HSE06 gives LuCoF5 (space group C2/c) a maximum atom-resolved spin moment of 2.792 Bohr magnetons.

GFN1-xTB (tight binding) gives WSSe (space group Pm) (+0.75% uniaxial strain along [001]) (remark: doubtful: it relaxed to a cell whose proportions differ from the given one's by over 8%) a computed smallest valence-to-conduction band gap at the same k-point of 1.623 eV. When WSSe (alloy, P63/mmc) is measured, the optical gap is 1.77 eV (1 layer, micro-photoluminescence peak).

LDA predicts that ordered Hf0.75Zr0.25O2 (space group I-42m, tetragonal) (-1% isotropic strain within the (001) plane) has an effective mass of electrons of 0.83 m_0.

PBEsol predicts that Cd8Mg2SeSTe8 (space group P1) (at 3 GPa) has a V/N of 30.1 Å³/atom.

optB88-vdW gives Ba3SrAu2O (space group Cmmm) a mean density of states in a window of roughly ±0.4 eV centred on EF of 0.706 states/eV per atom.

r2SCAN+SOC predicts that Lu3CP (space group Cmcm, orthorhombic) has a computed energy gap of 0.00 eV.

WC predicts that hafnium selenide (HfSe2) (space group Pnma, orthorhombic) (remark: doubtful: it includes the strain energy of another functional's geometry) has a ΔEf of -1.15 eV/atom.

LDA+SOC gives yttrium ruthenium boride (YRu12B6) (space group R-3m, rhombohedral) a V/N of 11.9 Å³/atom.

r2SCAN+rVV10 predicts that aluminum silver molybdenum oxide (AlAgMo2O8) (space group P-3m1, trigonal) (fixed ScAgMo2O8 cell) has an effective mass of electrons of 2.15 m_0.

r2SCAN predicts that cadmium mercury zinc selenide (Cd3HgZn4Se8) (space group R3m, rhombohedral) (pressurized to 4.5 GPa) has an effective mass of electrons of 0.10 m_0.

mBEEF gives tin titanium oxide (Sn2TiO4) (space group P42/mbc, tetragonal) (+3% uniaxial deformation along [110]) an effective mass of electrons of 1.25 m_0.

MACE-MPA-0 (machine-learned potential) gives Mn4P2O9 (space group Pnma) a bulk modulus K of 74 GPa.

GFN1-xTB (tight binding) predicts that GeSi5 (space group P-3m1, trigonal) (-1% uniaxial deformation along [0001]) has a lowest ω_opt(Γ) (< 0 if imaginary) of 48.94 cm-1.

r2SCAN predicts that tantalum nitride (Ta8N) (space group P42/mnm, tetragonal) has a bulk modulus K of 226 GPa.

SevenNet-0 (machine-learned potential) gives half-Heusler ScNiSb (space group F-43m) a bulk modulus K of 97 GPa.

PET-OMat-S (machine-learned potential) gives MgSc4InC2 (space group P-6m2) a second-order elastic constant C44 of 17.63 GPa, a ν_VRH of 0.277, a longitudinal wave speed cL in a polycrystal of 5.415 km s⁻¹, a transverse elastic wave velocity in the polycrystal of 3.007 km s⁻¹ and a Debye temperature from elastic constants of 372.6 K.

LDA predicts that a sheet of TaS2 (-2.4% uniaxial strain in its plane, at right angles to a shortest lattice vector) has a computed energy gap of 0.00 eV.

HSE06 gives TiRhCoZn (space group F-43m) a lowest ω_opt(Γ) (< 0 if imaginary) of 229.4 cm-1.

r2SCAN-L predicts that KNa3I4 (space group Cmmm) has an effective mass of electrons of 0.32 m_0.

PBEsol+U predicts that strontium cadmium oxide (Sr3CdO4) (space group Pm-3m, cubic) has a Voigt–Reuss–Hill shear modulus of 59.14 GPa, an aggregate Young's modulus Y (VRH) of 148.4 GPa, a second-order elastic constant C11 of 193.7 GPa, a second-order elastic constant C12 of 54.71 GPa and a second-order elastic constant C44 of 53.08 GPa.

PET-OMat-S (machine-learned potential) predicts that intermetallic NpNi2 (space group R-3m, rhombohedral) (+1.5% uniaxial deformation along [0001]) has a V/N of 14.5 Å³/atom. In experiments on unstrained NpNi2 (Fd-3m), the volume is 14.90 Å³/atom (diffraction).

r2SCAN gives Zn2Si2P3As (space group C2, monoclinic) (remark: doubtful) an effective mass of electrons of 0.35 m_0.

r2SCAN gives MgSiN2 (space group Cm, monoclinic) (fixed MgGeN2 cell) a Voigt–Reuss–Hill shear modulus of 98.92 GPa, an aggregate Young's modulus Y (VRH) of 231.7 GPa, a ν_VRH of 0.171, a longitudinal wave speed cL in a polycrystal of 9.380 km s⁻¹ and a transverse elastic wave velocity in the polycrystal of 5.908 km s⁻¹. Measurements on unstrained MgSiN2 (Pna21) find a shear modulus of 113 GPa (powder), a Young's modulus of 281 GPa (ceramic), a Poisson's ratio of 0.246 (powder), a longitudinal speed of sound of 10.33 km/s (polycrystal) and a transverse speed of sound of 5.99 km/s (polycrystal).

PBEsol+DMFT gives intermetallic W5Co (space group Cmmm, orthorhombic) a maximum PM-phase persistent d-shell moment of 1.031 Bohr magnetons, a highest instantaneous on-site magnetic moment of the d electrons of 1.661 Bohr magnetons and a quasiparticle mass enhancement of 2.128.